DFT results

DFT-LDA predicts that a sheet of HfGe3Se6S2 has a theoretical band-gap energy of 0.00 eV. HSE06@PBE gives a 2D form of Ga4N3Cl3 (remark: doubtful) a CBM depth below vacuum of 3.78 eV. PET-OMAD-S (machine-learned potential) predicts that rhombohedral ordered In0.6Ga0.4As0.4Sb0.6 (space group R3m) has a stiffness matrix element C44 of 20.71 GPa. rev-vdW-DF2 gives triclinic ordered PtSe0.5Te1.5 (space group P-1) a configurational energy (Cm ordering taken as zero) of 0.708 meV per atom. DFT (PBE) gives cubic AlB3P4 (space group P-43m) a formation energy from the elements of -0.22 eV/atom. SevenNet-0+D3(BJ) (machine-learned potential) gives monoclinic ordered Ga1.5Al0.5O3 (space group Cm) an atomic volume of 10.4 Å^3/atom. PET-OMat-S (machine-learned potential) gives tetragonal CaPd2As2 (space group I4/mmm) (-1.5% equibiaxial strain in (001)) a minimum optical phonon frequency ω_min at the Γ point (imaginary modes negative) of 37.33 cm^-1. DFT (r2SCAN) gives monoclinic ordered W0.5Mo0.5O3 (space group P21) (-3% equibiaxial strain in (001)) (remark: doubtful) a harmonic average of the effective mass of holes over crystal directions of 1.605 m_e. DFT (PBE) predicts that SnGe2N4 (space group Pm) has a CBM effective mass of 0.18 m_e. DFT (PBEsol) gives monoclinic NbTi3O8 (space group P2/m) (-0.5% equibiaxial strain in (010)) an atomic volume of 10.6 Å^3/atom. In the lab, unstrained Si3N4 (P31c) shows an optical gap of 5.6 eV (powder, diffuse reflectance edge). PBE0@PBE gives alpha-Si3N4 (space group P31c) (+0.8% uniaxial strain along [11-20]) a theoretical minimum direct energy gap of 6.759 eV. DFT (PBE) gives monoclinic Ag2PbO2 (space group C2/c) (uniaxial [100] strain of -3%) a CBM effective mass of 0.56 m_e.